## C15 Ir2U, U-site La, 1-in-8 replacement
r²SCAN results
electronic density of states near the Fermi level (within about 0.4 eV): 1.128 states/eV per atom
DOS spin polarization near E_F: 32.90 %
maximum spin magnetic moment on a single atom: 2.127 Bohr magnetons

## ordered Hf0.5Ti0.5WO4 (space group Imm2, No. 44), O-site N (site 1 of 4), 12.5% N-doped
r²SCAN results
electronic density of states near the Fermi level (within about 0.4 eV): 0.536 states/eV per atom

## Ag2Au10Ca (space group P-1, No. 2), neutral Au-on-Ag antisite, 26-atom supercell
SOGGA11 results
electronic density of states near the Fermi level (within about 0.4 eV): 0.256 states/eV per atom

## SnZn2Pt9 (space group P4/mmm, No. 123), neutral C interstitial, 24-atom supercell
SCAN+rVV10 results
electronic density of states near the Fermi level (within about 0.4 eV): 0.461 states/eV per atom

## Nb7ReRh8 (space group C2/m), far pair
optB88-vdW results
electronic density of states near the Fermi level (within about 0.4 eV): 0.786 states/eV per atom

## TiZr3Hf2N6 (space group C2/m, No. 12), Hf-site Sc, 1-in-6 replacement
r²SCAN+rVV10 results
electronic density of states near the Fermi level (within about 0.4 eV): 0.355 states/eV per atom

## Nb4Sr3O12 (space group Im-3, No. 204), Nb-site Hf, 1-in-8 replacement
vdW-DF2 results
electronic density of states near the Fermi level (within about 0.4 eV): 0.197 states/eV per atom

## Mo6Nb5Ti (space group Immm, No. 71)
HISS results
electronic density of states near the Fermi level (within about 0.4 eV): 0.765 states/eV per atom

## MgCu2-type terbium dialuminide
HSE results
remark: doubtful: the cells may be in different spin or electronic states, so their differences needn't come from the stated change
electronic density of states near the Fermi level (within about 0.4 eV): 1.196 states/eV per atom
DOS spin polarization near E_F: -72.99 %
maximum spin magnetic moment on a single atom: 6.559 Bohr magnetons

## Co7Fe (space group P-6m2, No. 187), Co-site Al (site 3 of 4), 14.3% Al-doped
LDA results
electronic density of states near the Fermi level (within about 0.4 eV): 1.249 states/eV per atom
DOS spin polarization near E_F: -29.75 %
net spin magnetization integrated over the cell: 10.81 Bohr magnetons
maximum spin magnetic moment on a single atom: 2.310 Bohr magnetons

## Sr3Fe2O4Cl2 (space group I4/mmm)
GGA-PBEsol results
electronic density of states near the Fermi level (within about 0.4 eV): 0.377 states/eV per atom
DOS spin polarization near E_F: -67.11 %
maximum spin magnetic moment on a single atom: 2.760 Bohr magnetons
measured: ordered moment = 2.82 μB (for Fe)

## TaNb5Mo6 (space group C2/m), Hf substituting for Nb (site 3 of 3), 1 in 10
rev-vdW-DF2 results
electronic density of states near the Fermi level (within about 0.4 eV): 0.788 states/eV per atom

## Al4Au8Ca (space group C2/m, No. 12), neutral native Al interstitial, 26-atom supercell
v2-sregTM results
electronic density of states near the Fermi level (within about 0.4 eV): 0.301 states/eV per atom

## Zr2AuAg (space group P4mm)
vdW-DF3-opt1 results
electronic density of states near the Fermi level (within about 0.4 eV): 0.549 states/eV per atom

## ZnCo2ScGe2 (space group P-3m1, No. 164), Co-site Al, 1-in-12 replacement
GGA-PBEsol results
electronic density of states near the Fermi level (within about 0.4 eV): 0.662 states/eV per atom

## Zn8Ag3La3 (space group C2/m, No. 12), neutral La vacancy (site 2 of 2), 28-atom supercell
GGA-PBEsol results
electronic density of states near the Fermi level (within about 0.4 eV): 0.569 states/eV per atom

## InGa2NiLu3Ge2 (space group Amm2, No. 38)
HSE results
electronic density of states near the Fermi level (within about 0.4 eV): 0.311 states/eV per atom

## GaAuSc (space group P6_3/mmc, No. 194), neutral Au-on-Ga antisite, 36-atom supercell
BEEF-vdW results
electronic density of states near the Fermi level (within about 0.4 eV): 0.576 states/eV per atom

## La5Mg4Sr (space group P4/mmm, No. 123), La-site Ca (8-fold site), 1-in-20 replacement
GGA-PBEsol results
electronic density of states near the Fermi level (within about 0.4 eV): 1.157 states/eV per atom

## NbIr (space group P4/mmm), W substituting for Nb, 6.25% W
OFR2 results
electronic density of states near the Fermi level (within about 0.4 eV): 0.797 states/eV per atom

## ordered VCl1.5Br1.5 (space group P-62m, No. 189), vanadium-site Mn, 1-in-6 replacement
rev-vdW-DF2 results
electronic density of states near the Fermi level (within about 0.4 eV): 0.610 states/eV per atom
DOS spin polarization near E_F: 81.96 %
net spin magnetization integrated over the cell: 12 Bohr magnetons
maximum spin magnetic moment on a single atom: 3.411 Bohr magnetons

## Ni2NbTiSi4 (space group P4mm, No. 99), Si-site As (site 2 of 3), 1-in-16 replacement
r²SCAN results
electronic density of states near the Fermi level (within about 0.4 eV): 0.487 states/eV per atom
DOS spin polarization near E_F: -7.79 %
net spin magnetization integrated over the cell: 4.63 Bohr magnetons
maximum spin magnetic moment on a single atom: 0.427 Bohr magnetons

## FeCd4OTe4 (space group I-4, No. 82)
r²SCAN results
remark: doubtful: the run may have ended in a false, metastable or unconverged electronic or spin state
electronic density of states near the Fermi level (within about 0.4 eV): 0.274 states/eV per atom
DOS spin polarization near E_F: -96.57 %

## Th3P4-type La3Se4
optB88-vdW results
electronic density of states near the Fermi level (within about 0.4 eV): 0.633 states/eV per atom